First-principles data

1. ZnInCdPt (P4mm): PBEsol mean atomic volume 17.7 Å^3/atom
2. Mo4AlS8 (F-43m): LDA (remark: doubtful: the average over energy may be far from the value at the Fermi level itself, and can even change the other way) density of electronic states g(E) within roughly 0.4 eV on either side of the Fermi level 0.371 states/eV per atom
3. Zr₃Pb₂BaO₉ (Amm2), uniaxial [100] strain of +3%: HSE06@PBE calculated energy gap 4.37 eV
4. NiPtCoFe (Pmmm), shear strain of +5.4% between the [001] and [010] directions: revPBE net magnetic moment μ 1.45 Bohr magnetons per atom [measured: unstrained NiPtCoFe (alloy, Fm-3m): saturation moment per atom = 1.452 μB (50 K, isothermal magnetization)]
5. ZnCdSe₂ (R3m), +1.5% biaxial strain parallel to (0001): PW91 min. optical phonon freq. at Γ (imag. as negative) 38.03 cm⁻¹
6. ZnSnTe₂ (P-6m2): r2SCAN+rVV10+SOC mean atomic volume 37.3 Å^3/atom
7. ZnGaInO₄ (R3m), uniaxial [0001] strain of -3%: PBEsol mean atomic volume 11.6 Å^3/atom
8. SnCd₇ (P4/mmm): PBE calculated energy gap 0.00 eV
9. VRbI₂O₈ (P-1): r2SCAN largest local magnetic moment (spin contribution) 0.000 μ_B
10. ZnSiN₂ (R3m), -1% biaxial strain parallel to (0001): PBE (remark: doubtful) orientationally averaged electronic relative permittivity ε_r,∞ 6.062
11. ZrSSe (P-3m1): PBE+D3(BJ) Hill shear modulus 26.31 GPa, VRH-averaged elastic modulus E 63.82 GPa, second-order elastic constant C11 118.8 GPa, second-order elastic constant C12 22.41 GPa, second-order elastic constant C13 9.96 GPa, second-order elastic constant C33 47.14 GPa
12. SnGeSi2O8 (Cmm2): AM05 mean atomic volume 9.4 Å^3/atom
13. GeSi2O6 (C2), -1.2% uniaxial strain along [001]: rigid-ion Morse (force field) mean atomic volume 13.6 Å^3/atom
14. MgGeO₃ (Cm), uniaxial [100] strain of +0.5%: r2SCAN mean atomic volume 10.8 Å^3/atom [measured: unstrained MgGeO3 (C2/c): volume = 10.88 Å³/atom (293 K, diffraction)]
15. AlGa₂InO₆ (R3), +1.2% biaxial strain parallel to (0001): PBEsol (remark: doubtful) hole eff. mass (directional harmonic avg.) 1.657 m₀
16. GaAlCu₂O₄ (P-3m1): PBE min. optical phonon freq. at Γ (imag. as negative) 60.99 cm⁻¹, orientationally averaged electronic relative permittivity ε_r,∞ 5.642
17. cristobalite-like GeSe₂ (I-42d): LDA CBM effective mass 0.55 m₀
18. Zn2SSe (P3m1), +0.8% biaxial strain in the (0001) plane: Stillinger-Weber (force field) energy relative to the unstrained structure 1.136 meV per atom, mean in-plane stress σ_∥ (positive = tensile) 1.054 GPa
19. MoSeTe (P-6m2): PET-OMat-S+D3(BJ) (machine-learned potential) bulk modulus K 55 GPa
20. WO₃ (P4/nmm): r2SCAN min. optical phonon freq. at Γ (imag. as negative) -155.9 cm⁻¹
21. NbSi3C2Ge2 (Cmm2): r2SCAN density of electronic states g(E) within roughly 0.2 eV on either side of the Fermi level 0.388 states/eV per atom
22. TiZrSr₂O₆ (Fm-3m): LDA mean atomic volume 12.6 Å^3/atom
23. W₃Nb₃C₂N₄ (Cm), +1.5% biaxial strain parallel to (001): SevenNet-0 (machine-learned potential) energy relative to the unstrained structure 3.845 meV per atom, mean in-plane stress σ_∥ (positive = tensile) 3.812 GPa
24. hexagonal LaBr₃, -1.2% biaxial strain parallel to (0001): PBEsol+SOC calculated direct band gap 2.996 eV [measured: unstrained LaBr3 (P63/m): band gap = 5.9 eV]